How well do first-principles methods describe MgZn2-type YbMg2?

Formation energy: expt.: -40.49 kJ/mol, or -0.1399 eV/atom (formation enthalpy, high-temperature drop calorimetry); -41 kJ/mol, or -0.14 eV per atom (formation enthalpy, by high-temperature drop calorimetry) | calculated: MACE-MPA-0 (machine-learned potential) -0.092 eV/atom; DFT-r2SCAN -0.126 eV/atom; DFT-PBEsol -0.089 eV/atom
Volume: expt.: 28.33 Å³/atom (diffraction) | calculated: DFT-r2SCAN 26.82 Å³/atom; MACE-MPA-0 (machine-learned potential) 28 Å³/atom; DFT-PBEsol 27.24 Å³/atom